r2SCAN meta-GGA predicts that CaTiCu₂Ge (space group I-4m2) has a mass per unit volume of 5.449 g/cm^3, a mean nearest-neighbour distance of 2.614 Å, a length of lattice vector a of 3.872 Å, a lattice constant c of 11.69 Å and a mean distance d_avg of the 5 nearest atoms from the Cu site of 2.549 Å.
MS-PBEl predicts that rocksalt TaC (space group Fm-3m) (under biaxial strain of -1% in the (110) plane) has a calculated Eg of 0.00 eV.
r2SCAN meta-GGA predicts that Cu₂HgCl₂Br₂ (space group C2) (remark: doubtful: the gap is so narrow that the bands may be inverted) has an effective mass of electrons of 0.25 m_e.
r2SCANh gives SbF₃ (space group Cmcm) a calculated Eg of 4.88 eV. In the lab, SbF3 (Ama2) shows an optical gap of 4.3 eV (UV-vis-NIR absorption edge).
r2SCAN+rVV10 predicts that Li₂CrO₂ (space group P-3m1) (remark: not the ground state) has a formation enthalpy of -1.76 eV/atom.
r2SCAN+rVV10 gives Ti₃Ru₂CoAl₃ (space group P-62m) a calculated Eg of 0.00 eV.
MS0 predicts that NbRhGe (space group F-43m) (+1.5% uniaxial strain along [110]) has a ΔE vs. the undeformed cell of 2.542 meV/atom and a σ (uniaxial, tension positive) of 3.222 GPa.
r2SCAN meta-GGA gives Be₆S₅O (space group P31m) a static dielectric constant κ of 7.7.
evGW@r2SCAN gives Sc2GaAlN4 (space group P2/m) a calculated minimum vertical band gap of 2.717 eV.
r2SCAN+D3(BJ) gives Cs2NaInBr3Cl3 (space group Fmm2) (remark: doubtful) an orientationally averaged effective hole mass (harmonic average) of 1.214 m_e.
HSE06 hybrid DFT predicts that ZrNi₃B (space group Pm-3m) has a calculated Eg of 0.00 eV.
r2SCAN meta-GGA gives ilmenite-type ZnGeO3 (space group R-3) (+1.5% biaxial strain in the (11-20) plane) a calculated Eg of 3.04 eV.
GGA-PBEsol predicts that Sc₃Os₃Ge₂Si (space group P-62m) has a lowest optical phonon frequency at Γ (imaginary shown as negative) of 127.5 cm^-1, a phonon-induced electrical resistivity parallel to the basal plane at 300 K of 336.7 μΩ-cm, an e-ph resistivity at 300 K (I ∥ c) of 46.70 μΩ-cm, a λ of 0.460 and a 300 K electron mean free path of 3.231 nm.
MACE-MPA-0 (machine-learned potential) predicts that Na₃BiSe₄ (space group I-42m) has a lowest optical phonon frequency at Γ (imaginary shown as negative) of 33.09 cm^-1.
EV93 gives KRbPdH₂ (space group Cmcm) an average high-frequency dielectric constant of 4.624 and an isotropically averaged refractive index n(λ → ∞) of 2.150.
GGA-PBEsol gives CdHg2ZnTe4 (space group I-4) an incompressibility of 44 GPa.